{"compound": "trigonal CdHgSSe", "space_group": "P3m1", "method": "PBE+D3", "c33 [GPa]": 86.69, "c44 [GPa]": 9.94, "Poisson's ratio (Voigt–Reuss–Hill average)": 0.409, "speed of sound (longitudinal, polycrystalline) [km/s]": 3.473, "polycrystalline transverse sound velocity [km/s]": 1.365, "ΘD (elastic) [K]": 154.1}
{"compound": "hexagonal CdS", "space_group": "P6₃mc", "system": "in the HgS lattice", "experiment": "unstrained CdS (P63mc): C44 15 GPa, longitudinal speed of sound 4.5 km/s (single crystal, 300 K, piezoelectrically active mode), Debye temperature 215 K (from elastic constants, low-temperature limit, T = 0); unstrained CdS (hexagonal, P63mc): C33 91.83 GPa (single crystal, 298 K), Poisson's ratio 0.38 (293 K, polycrystal average from single-crystal data); unstrained CdS (hexagonal, point group 6mm, P63mc): transverse speed of sound 1800 m/s, or 1.8 km/s (single crystal, shear mode)", "method": "DFT (PBE)", "c33 [GPa]": 79.17, "c44 [GPa]": 15.52, "Poisson's ratio (Voigt–Reuss–Hill average)": 0.326, "speed of sound (longitudinal, polycrystalline) [km/s]": 3.956, "polycrystalline transverse sound velocity [km/s]": 2.011, "ΘD (elastic) [K]": 223.5}
{"compound": "GaN", "experiment": "C33 398 GPa (single crystal, 300 K), C44 105 GPa (wurtzite), Poisson's ratio 0.23 (biaxial strain, survey of literature data, x-ray lattice strain), microindentation hardness 10.2 GPa (wurtzite), longitudinal speed of sound 8 km/s (wurtzite), transverse speed of sound 4.44 km/s (from the single-crystal elastic constants)", "method": "DFT (PBE)", "c33 [GPa]": 353.4, "c44 [GPa]": 89.24, "Poisson's ratio (Voigt–Reuss–Hill average)": 0.246, "empirically estimated Vickers hardness [GPa]": 15.77, "speed of sound (longitudinal, polycrystalline) [km/s]": 7.239, "polycrystalline transverse sound velocity [km/s]": 4.204}
{"compound": "2H-CuInO₂", "space_group": "P6₃/mmc", "method": "DFT (PBE)", "c33 [GPa]": 303.3, "c44 [GPa]": 18.71, "Poisson's ratio (Voigt–Reuss–Hill average)": 0.363, "speed of sound (longitudinal, polycrystalline) [km/s]": 5.236, "polycrystalline transverse sound velocity [km/s]": 2.430, "ΘD (elastic) [K]": 336.2}
{"compound": "tetragonal MgScCH", "space_group": "P4/mmm", "method": "DFT (PBEsol)", "c33 [GPa]": 305.3, "c44 [GPa]": 86.93}
{"compound": "trigonal Cu₂InGaO₄", "space_group": "P3̄m1", "method": "DFT (PBE)", "c33 [GPa]": 368.4, "c44 [GPa]": 23.16, "Poisson's ratio (Voigt–Reuss–Hill average)": 0.356, "speed of sound (longitudinal, polycrystalline) [km/s]": 5.535, "polycrystalline transverse sound velocity [km/s]": 2.620, "ΘD (elastic) [K]": 374.7}
{"compound": "Cd2SeTe", "space_group": "P-4m2", "method": "DFT (PBEsol)", "c33 [GPa]": 56.30, "c44 [GPa]": 20.22, "Poisson's ratio (Voigt–Reuss–Hill average)": 0.358, "speed of sound (longitudinal, polycrystalline) [km/s]": 3.382, "polycrystalline transverse sound velocity [km/s]": 1.589, "ΘD (elastic) [K]": 169.3}
{"compound": "tetragonal HfTiN₂", "space_group": "P4/nmm", "method": "DFT (PBE)", "c33 [GPa]": 499.3, "c44 [GPa]": 129.9, "Poisson's ratio (Voigt–Reuss–Hill average)": 0.238, "speed of sound (longitudinal, polycrystalline) [km/s]": 6.913, "polycrystalline transverse sound velocity [km/s]": 4.055, "ΘD (elastic) [K]": 604.8}
{"compound": "2H epsilon-GaSe", "experiment": "C33 35.1 GPa (Brillouin scattering by Chiang et al.), C44 9 GPa (295 K, ultrasound)", "method": "PBE+D3(BJ)", "c33 [GPa]": 34.48, "c44 [GPa]": 10.61}
{"compound": "trigonal SnSi₂", "space_group": "P3̄m1", "system": "in the GeSi₂ lattice", "method": "DFT (PBE)", "c33 [GPa]": 203.3, "c44 [GPa]": 26.28}
{"compound": "rhombohedral AlP", "space_group": "R3̄m", "method": "PBE+D3(BJ)", "c33 [GPa]": 181.8, "c44 [GPa]": 34.35}
{"compound": "CsGeCl3", "space_group": "R3m", "method": "PBEsol+D3", "remark": "doubtful: this method may have relaxed the cell to another structure than the given one", "c33 [GPa]": 42.54, "c44 [GPa]": 22.09, "Poisson's ratio (Voigt–Reuss–Hill average)": 0.230, "speed of sound (longitudinal, polycrystalline) [km/s]": 3.720, "polycrystalline transverse sound velocity [km/s]": 2.204, "ΘD (elastic) [K]": 238.0}
{"compound": "hexagonal TaP", "space_group": "P6̄m2", "method": "r2SCAN meta-GGA", "c33 [GPa]": 448.4, "c44 [GPa]": 202.7, "Poisson's ratio (Voigt–Reuss–Hill average)": 0.241, "speed of sound (longitudinal, polycrystalline) [km/s]": 5.900, "polycrystalline transverse sound velocity [km/s]": 3.446, "ΘD (elastic) [K]": 453.4}
{"compound": "hexagonal TaNbW₂Se₈", "space_group": "P6̄m2", "method": "PBE+D3(BJ)", "c33 [GPa]": 71.48, "c44 [GPa]": 16.29, "Poisson's ratio (Voigt–Reuss–Hill average)": 0.233}
{"compound": "CdBrI", "space_group": "P3m1", "method": "rev-vdW-DF2", "c33 [GPa]": 21.43, "c44 [GPa]": 5.42}
{"compound": "trigonal PbSi₃C₄", "space_group": "P3m1", "method": "DFT (PBE)", "c33 [GPa]": 428.6, "c44 [GPa]": 97.32}
{"compound": "tetragonal TaNbGa₆", "space_group": "P4/mmm", "method": "DFT (PBEsol)", "c33 [GPa]": 280.3, "c44 [GPa]": 85.16, "Poisson's ratio (Voigt–Reuss–Hill average)": 0.228, "speed of sound (longitudinal, polycrystalline) [km/s]": 5.405, "polycrystalline transverse sound velocity [km/s]": 3.208, "ΘD (elastic) [K]": 423.8}
{"compound": "rhombohedral Ag₂ClBr", "space_group": "R3̄m", "method": "DFT-LDA", "c33 [GPa]": 71.78, "c44 [GPa]": 16.89, "Poisson's ratio (Voigt–Reuss–Hill average)": 0.424, "speed of sound (longitudinal, polycrystalline) [km/s]": 3.455, "polycrystalline transverse sound velocity [km/s]": 1.257, "ΘD (elastic) [K]": 155.4}
{"compound": "trigonal Ga₃P₂As", "space_group": "P3m1", "method": "DFT (PBEsol)", "c33 [GPa]": 165.0, "c44 [GPa]": 44.03, "Poisson's ratio (Voigt–Reuss–Hill average)": 0.241, "empirically estimated Vickers hardness [GPa]": 7.519, "speed of sound (longitudinal, polycrystalline) [km/s]": 5.647, "polycrystalline transverse sound velocity [km/s]": 3.297}
{"compound": "trigonal Cd₂HgS₃", "space_group": "P3m1", "method": "DFT (PBE)", "c33 [GPa]": 86.37, "c44 [GPa]": 14.73, "speed of sound (longitudinal, polycrystalline) [km/s]": 3.714, "ΘD (elastic) [K]": 198.2}
{"compound": "lonsdaleite-type Sn", "experiment": "Sn (I41/amd): Vickers hardness 0.0647 GPa (polycrystal, load 0.49 N, 298 K, Vickers microhardness), transverse speed of sound 1.67 km/s (298 K); Sn (beta (white tin), I41/amd): Poisson's ratio 0.33; Sn (phase not stated): longitudinal speed of sound 3.32 km/s (bulk (plate) velocity)", "method": "DFT (PBEsol)", "c33 [GPa]": 88.16, "c44 [GPa]": 18.61, "Poisson's ratio (Voigt–Reuss–Hill average)": 0.271, "empirically estimated Vickers hardness [GPa]": 3.457, "speed of sound (longitudinal, polycrystalline) [km/s]": 3.588, "polycrystalline transverse sound velocity [km/s]": 2.011}
{"compound": "TaN", "space_group": "P63/mmc", "method": "optB88-vdW", "c33 [GPa]": 799.4, "c44 [GPa]": 266.5, "Poisson's ratio (Voigt–Reuss–Hill average)": 0.243, "speed of sound (longitudinal, polycrystalline) [km/s]": 6.331, "polycrystalline transverse sound velocity [km/s]": 3.688, "ΘD (elastic) [K]": 550.9}
{"compound": "tetragonal Rb₂Zr₂O₅", "space_group": "P4/mmm", "method": "DFT (PBE)", "c33 [GPa]": 96.83, "c44 [GPa]": 34.34, "Poisson's ratio (Voigt–Reuss–Hill average)": 0.290, "speed of sound (longitudinal, polycrystalline) [km/s]": 5.452, "polycrystalline transverse sound velocity [km/s]": 2.965, "ΘD (elastic) [K]": 380.9}
{"compound": "rhombohedral InBNSb", "space_group": "R3m", "method": "DFT-LDA", "c33 [GPa]": 231.3, "c44 [GPa]": 34.30}
{"compound": "trigonal InAlN₂", "space_group": "P3m1", "method": "DFT (PBEsol)", "c33 [GPa]": 333.1, "c44 [GPa]": 62.37}
{"compound": "InGaAlAs3", "space_group": "P3m1", "method": "r2SCAN meta-GGA", "c33 [GPa]": 137.9, "c44 [GPa]": 33.72, "Poisson's ratio (Voigt–Reuss–Hill average)": 0.263, "empirically estimated Vickers hardness [GPa]": 5.816, "speed of sound (longitudinal, polycrystalline) [km/s]": 4.948, "polycrystalline transverse sound velocity [km/s]": 2.805}
{"compound": "hexagonal BN", "space_group": "P6̄m2", "system": "P6̄m2 before relaxation", "experiment": "BN (cubic, F-43m): Poisson's ratio 0.121 (298 K, isotropic aggregate average from single-crystal elastic constants)", "method": "rev-vdW-DF2", "c33 [GPa]": 36.57, "c44 [GPa]": 6.22, "Poisson's ratio (Voigt–Reuss–Hill average)": 0.220}
{"compound": "tetragonal K₂Ca₂AsBi", "space_group": "P4mm", "method": "LAK", "c33 [GPa]": 39.80, "c44 [GPa]": 7.30, "Poisson's ratio (Voigt–Reuss–Hill average)": 0.274, "speed of sound (longitudinal, polycrystalline) [km/s]": 3.424, "polycrystalline transverse sound velocity [km/s]": 1.911, "ΘD (elastic) [K]": 189.3}
{"compound": "tetragonal LiBeP", "space_group": "P4/nmm", "method": "PBE+D3(BJ)", "c33 [GPa]": 132.6, "c44 [GPa]": 46.06, "Poisson's ratio (Voigt–Reuss–Hill average)": 0.214, "speed of sound (longitudinal, polycrystalline) [km/s]": 8.103, "polycrystalline transverse sound velocity [km/s]": 4.888, "ΘD (elastic) [K]": 697.0}
{"compound": "trigonal ZrSnTe₄", "space_group": "P3̄m1", "method": "vdW-DF-C09", "c33 [GPa]": 48.18, "c44 [GPa]": 5.98}
{"compound": "tetragonal Ga₃PAs₂", "space_group": "I4̄m2", "method": "DFT (PBE)", "c33 [GPa]": 107.0, "c44 [GPa]": 54.96, "Poisson's ratio (Voigt–Reuss–Hill average)": 0.226, "empirically estimated Vickers hardness [GPa]": 6.636, "speed of sound (longitudinal, polycrystalline) [km/s]": 5.115, "polycrystalline transverse sound velocity [km/s]": 3.042}
{"compound": "rhombohedral GeSe", "space_group": "R3m", "method": "DFT (PBEsol)", "c33 [GPa]": 58.84, "c44 [GPa]": 44.20, "Poisson's ratio (Voigt–Reuss–Hill average)": 0.217, "speed of sound (longitudinal, polycrystalline) [km/s]": 4.109, "polycrystalline transverse sound velocity [km/s]": 2.471, "ΘD (elastic) [K]": 290.9}